First-principles data

1. C$_2$HfTi [P4/mmm, #123]: MACE-MPA-0 (machine-learned potential) average volume per atom 11.6 Å³/atom
2. CrO$_2$Pt [C2/m, #12], +2.4% uniaxial strain along [001]: PBEsol average volume per atom 10.8 Å³/atom
3. HfSn3Se8 [Cmmm], at 2 GPa: CHGNet 0.3.0 (machine-learned potential) (remark: doubtful: it relaxed to a cell whose proportions differ from the given one's by over 8%) average volume per atom 25.6 Å³/atom
4. CrN$_2$Nb [P4/mmm, #123]: PBEsol average volume per atom 9.7 Å³/atom
5. TiTa2V5C4 [P3m1], -4.5% biaxial strain in the (0001) plane: PBE average volume per atom 11.3 Å³/atom
6. CsGeClI2 [Pmmm]: PET-OMAD-S (machine-learned potential) average volume per atom 36.0 Å³/atom
7. AuO$_2$V [Ama2, #40]: PBE+U average volume per atom 13.0 Å³/atom
8. InN$_2$Sc [R-3m, #166]: PET-OMAD-S (machine-learned potential) average volume per atom 11.8 Å³/atom
9. monoclinic BaBiO3 [C2/m]: PBEsol average volume per atom 16.4 Å³/atom [lab value: volume 16.51 Å³/atom (diffraction)]
10. Al$_6$N$_5$P [P3m1, #156]: PET-MAD-S 1.6 (machine-learned potential) average volume per atom 11.7 Å³/atom
11. C$_2$GeSi$_3$ [P3m1, #156], at 1 GPa: GFN1-xTB (tight binding) average volume per atom 15.0 Å³/atom
12. AsIn$_2$P [P-4m2, #115]: PBE average volume per atom 28.1 Å³/atom
13. MoS$_2$Se$_2$W [P-6m2, #187], +3% biaxial strain in the (0001) plane: PET-OMat-S+D3(BJ) (machine-learned potential) average volume per atom 19.5 Å³/atom
14. Cd$_4$HgMg$_3$Se$_8$ [Pm, #6], -2% biaxial strain in the (010) plane: revPBE+D3 average volume per atom 27.0 Å³/atom
15. BeLa$_3$PS$_4$ [P-43m, #215], +2.4% biaxial strain in the (111) plane: PET-OMAD-S (machine-learned potential) average volume per atom 25.3 Å³/atom
16. In3P2Sb [F222]: PET-MAD-S 1.6 (machine-learned potential) average volume per atom 28.6 Å³/atom
17. CrIP [P-6m2, #187]: rev-vdW-DF2 average volume per atom 24.1 Å³/atom
18. In$_3$Ni$_2$ [P-3m1, #164]: PBEsol average volume per atom 17.2 Å³/atom [lab value: volume 17.65 Å³/atom (diffraction)]
19. Au [Fm-3m]: rSCAN average volume per atom 17.5 Å³/atom [lab value: volume 16.88 Å³/atom (293 K, diffraction)]
20. KSScTe [Pmm2, #25]: revPBE average volume per atom 38.1 Å³/atom
21. GeIn$_2$O$_7$Si [Cm, #8]: PBEsol average volume per atom 12.4 Å³/atom
22. FeMn$_2$Sn$_2$ [Pnma, #62]: PBE average volume per atom 16.6 Å³/atom
23. AuScSi [P-6m2, #187], -1.5% biaxial strain in the (0001) plane: AM05 average volume per atom 16.9 Å³/atom [lab value: unstrained AuScSi (P-6m2): volume 17.42 Å³/atom (diffraction)]
24. N$_2$SnZn [P-6m2, #187]: PBE+D3(BJ) average volume per atom 14.8 Å³/atom